DFT results

With r2SCAN meta-GGA, we obtain for VNbGe4 (C2/m) a lowest q = 0 optical phonon frequency ν$_{opt}$ (minus sign if imaginary) of 128.8 cm-1. Calculations on Zr3Pb (Cmcm) with DFT-LDA yield a density of states within about 0.2 eV of the Fermi energy of 0.782 states/eV per atom. With DFT (PBEsol), we obtain for RuGe (Pnma) (on the lattice of NiGe) a theoretical VBM–CBM gap of 0.00 eV. Experimentally, unstrained RuGe (B20 cubic, P213) has a band gap of 0.15 eV (ceramic, electrical resistivity). Calculations on Cs$_2$HfCl$_4$Br$_2$ (I4/mmm) with DFT (PBEsol) yield a ΔH$_f$ of -2.01 eV/atom. Calculations on corundum-type Mn$_2$O$_3$ with r2SCAN meta-GGA yield a theoretical VBM–CBM gap of 0.00 eV. When Mn2O3 (ζ, perovskite, P-1) is measured, the band gap is 0.45 eV (direct). With r2SCAN meta-GGA, we obtain for GaSc$_2$In$_2$N$_5$ (C2/m) an incompressibility of 201 GPa. Calculations on Sb$_2$S$_2$Se (R$\bar{3}$m) with optB86b-vdW yield a ΔH$_f$ of -0.32 eV/atom. Calculations on Cd$_2$MgSTe$_2$ (P3m1) with DFT (PBEsol) (remark: without LO-TO splitting) yield a highest-frequency Γ mode without LO–TO splitting of 284 cm-1. Calculations on Ti$_5$MoN$_6$ (P$\bar{3}$m1) with DFT (PBEsol) yield a ΔH$_f$ of -1.66 eV/atom. Calculations on Ti6IrBi (Pm-3) with HISS yield a Hill shear modulus of 64.55 GPa, an E$_{Hill}$ of 170.9 GPa, an elastic stiffness constant C$_{11}$ of 289.6 GPa, an elastic stiffness constant C$_{12}$ of 97.11 GPa, an elastic stiffness constant C$_{44}$ of 49.15 GPa and a ν (Hill average) of 0.323. With DFT (PBEsol), we obtain for V$_2$In (I4/mmm) (-1% biaxial strain in the (001) plane) a density of states within about 0.2 eV of the Fermi energy of 0.685 states/eV per atom, an avg. Fermi velocity v$_F$ of 3.560 10⁵ m/s, an E$_{strained}$ − E$_{unstrained}$ of 2.799 meV/atom and a mean in-plane stress σ$_∥$ (positive = tensile) of -2.946 GPa. Calculations on YAuIn (P$\bar{6}$2m) with r2SCAN meta-GGA yield a density ρ of 9.722 g/cm³, a mean distance to the closest neighbouring atom of 2.925 angstrom, an a of 7.674 angstrom, a c lattice constant of 4.026 angstrom and a first-shell ⟨d⟩ at the Au site of 2.969 angstrom. Experimentally, YAuIn (P-62m) has a = 7.69 Å (Fe2P type, X-ray powder diffraction). Calculations on ZrNbSb (I4/mmm) (-1% biaxial strain in the (100) plane) with r2SCAN meta-GGA yield a density of states within about 0.2 eV of the Fermi energy of 0.516 states/eV per atom, an E$_{strained}$ − E$_{unstrained}$ of 1.951 meV/atom and a mean in-plane stress σ$_∥$ (positive = tensile) of -1.442 GPa. Calculations on La$_2$InS$_4$Cl (C2/m) with DFT (PBEsol) yield a m$_e$* of 0.24 m0. With DD-RSH-CAM, we obtain for InSe (C2/m) a theoretical VBM–CBM gap of 1.37 eV. Measurements on InSe (R3m) find a band gap of 1.35 eV (at an unstated temperature, from exciton peaks in transmission). With DFT (PBEsol), we obtain for BeZn$_3$S$_4$ (I$\bar{4}$2m) a theoretical minimum direct band gap of 2.750 eV. With SevenNet-l3i5 (machine-learned potential), we obtain for Rb$_2$SeBr$_4$ (I4/mmm) (remark: without LO-TO splitting) a highest-frequency Γ mode without LO–TO splitting of 170 cm-1. With DFT (PBEsol), we obtain for Fr$_4$ZnSb$_2$ (R$\bar{3}$m) a lowest q = 0 optical phonon frequency ν$_{opt}$ (minus sign if imaginary) of 18.86 cm-1. Calculations on HfZr$_5$Rh$_4$Cu$_2$ (I4mm) with r2SCAN meta-GGA (remark: without LO-TO splitting) yield a highest-frequency Γ mode without LO–TO splitting of 209 cm-1. With DFT (PBEsol), we obtain for TiNbCoAl5 (P4/mmm) an elastic stiffness constant C$_{33}$ of 230.9 GPa, an elastic stiffness constant C$_{44}$ of 96.04 GPa, a ν (Hill average) of 0.249, a longitudinal sound speed in the polycrystalline material of 7.197 km/s, a transverse wave speed c$_T$ in a polycrystalline solid of 4.162 km/s and a θ$_D$^el of 559.7 K. With r2SCAN meta-GGA, we obtain for Na$_2$ThP$_2$ (P$\bar{3}$m1) an a of 4.386 angstrom, a c lattice constant of 7.377 angstrom, a density ρ of 4.593 g/cm³, a mean distance to the closest neighbouring atom of 2.860 angstrom, a smallest first-neighbour distance of phosphorus of 2.837 angstrom and a longest center-to-vertex distance in the P coordination polyhedron of 3.067 angstrom. With r2SCAN meta-GGA, we obtain for MnP-type WP (+4.5% biaxial strain in the (001) plane) a longest center-to-vertex distance in the W coordination polyhedron of 2.574 angstrom and an out-of-plane strain normal to (001) of -3.428 %. With DFT (PBEsol), we obtain for Ge4MgSSe4 (R3m) a density ρ of 5.242 g/cm³, a mean distance to the closest neighbouring atom of 2.687 angstrom, an a of 3.900 angstrom, a c lattice constant of 47.82 angstrom and a Mg-site bond length averaged over the 3 nearest neighbours of 2.569 angstrom. With DFT (PBEsol), we obtain for InGaSTe (Pm) (-2% biaxial strain in the (001) plane) a volume per atom of 25.0 Å3/atom. With DFT (PBEsol), we obtain for CdB$_2$O$_4$ (Cccm) a ΔH$_f$ of -2.01 eV/atom. With r2SCAN+D3(BJ), we obtain for Lu$_2$PbF$_2$ (R$\bar{3}$m) (remark: without LO-TO splitting) a highest-frequency Γ mode without LO–TO splitting of 334 cm-1. With DFT-LDA, we obtain for InAl$_3$P$_2$As$_2$ (Cm) a volume per atom of 22.3 Å3/atom. With MACE-MPA-0 (machine-learned potential), we obtain for Cu$_3$AgCl$_4$ (I$\bar{4}$2m) (remark: without LO-TO splitting) a highest-frequency Γ mode without LO–TO splitting of 212 cm-1. Calculations on Li$_2$CuGaF$_6$ (C2/m) with r2SCAN meta-GGA yield a m$_e$* of 0.83 m0. With DFT (PBEsol), we obtain for NiPtH6 (R-3) a theoretical VBM–CBM gap of 0.00 eV. Calculations on YRuIrGa$_2$ (I$\bar{4}$m2) with r2SCAN+SOC yield a density of states within about 0.2 eV of the Fermi energy of 0.352 states/eV per atom. With r2SCAN+rVV10, we obtain for Ti2AlC (R-3m) (-1.5% biaxial strain in the (11-20) plane) a density of states within about 0.2 eV of the Fermi energy of 0.320 states/eV per atom, an avg. Fermi velocity v$_F$ of 4.382 10⁵ m/s, an E$_{strained}$ − E$_{unstrained}$ of 6.894 meV/atom and a mean in-plane stress σ$_∥$ (positive = tensile) of -5.412 GPa.